alpha-titanium, at 6 GPa by MEAM (force field) (remark: without LO-TO splitting) => maximum zone-center phonon frequency (no LO-TO splitting) 281 cm⁻¹
orthorhombic Rb6Te2Se (No. 71) by DFT (PBEsol) (remark: doubtful) => directionally averaged hole effective mass (harmonic mean) 2.263 mₑ
wurtzite boron phosphide (No. 186) by GFN1-xTB (tight binding) => directionally averaged hole effective mass (harmonic mean) 0.293 mₑ
rhombohedral NaNCO (No. 160) by DFT (PBEsol) => average volume per atom 14.2 Å³ per atom [lab value: volume 13.93 Å³/atom (diffraction)]
double perovskite Ba2MgWO6 (Fm-3m), at 5 GPa by HSE06@PBE => calculated direct band gap 4.816 eV
cubic InB3N4 (No. 215), +1.5% biaxial strain in the (001) plane by DFT (PBEsol) => average volume per atom 8.1 Å³ per atom
hexagonal cadmium telluride by DFT (PBEsol) => average volume per atom 34.2 Å³ per atom [lab value: CdTe (F-43m): volume 34.01 Å³/atom (diffraction)]
zinc-blende beryllium telluride, +1% uniaxial strain along [111], other dimensions held by PBE+D3(BJ) => directionally averaged hole effective mass (harmonic mean) 0.270 mₑ
zinc-blende indium phosphide (No. 216), -0.75% biaxial strain in the (111) plane by GFN1-xTB (tight binding) => total energy per atom referenced to zero strain 1.136 meV/atom, mean in-plane stress (negative in compression) -0.924 GPa
wurtzite gallium nitride (No. 186), at 12 GPa by GW (G0W0 from PBE) => calculated direct band gap 3.546 eV [lab value: GaN (2H, P63mc) at ambient pressure: band gap 3.44 eV (direct)]
hexagonal LaCu2 (No. 191), at 7.5 GPa by optB88-vdW (remark: without LO-TO splitting) => maximum zone-center phonon frequency (no LO-TO splitting) 213 cm⁻¹
cubic ordered Sn0.875Si0.125 (No. 215) by LAK (remark: doubtful: it includes the strain energy of another functional's geometry) => enthalpy of formation 0.11 eV/atom
fluorite-type strontium chloride, at 1 GPa by DFT (PBEsol) => Hill-averaged Poisson ratio 0.337, longitudinal acoustic velocity (polycrystalline average) 4.417 km/s, shear sound speed (polycrystalline) 2.192 km/s, elastic-constant Debye temperature T_D 244.5 K [lab value: SrCl2 (fluorite, Fm-3m) at ambient pressure: Poisson's ratio 0.313 (300 K, Hill average of single-crystal constants, pulse ultrasonic elastic constants), longitudinal speed of sound 4.284 km/s (single crystal, 298 K, isotropic Hill average from single-crystal elastic constants, Brillouin scattering), transverse speed of sound 2.173 km/s (298 K, isotropic Hill average from single-crystal constants, Brillouin scattering elastic constants), Debye temperature 236.7 K (298 K, from elastic constants, from Hill average velocities, Brillouin scattering elastic constants)]
tetragonal ordered Mg0.5Hg0.5S (No. 115), -3% uniaxial strain along [001] by DFT (PBEsol) => mean transverse normal strain 1.207 %
cubic gallium arsenide, +1.5% biaxial strain in the (001) plane by Tersoff (force field) => average volume per atom 23.0 Å³ per atom [lab value: unstrained GaAs (F-43m): volume 22.59 Å³/atom (diffraction)]
tetragonal B3N2As (No. 119), -0.8% biaxial strain in the (001) plane by DFT (PBE) => total energy per atom referenced to zero strain 1.910 meV/atom, mean in-plane stress (negative in compression) -4.423 GPa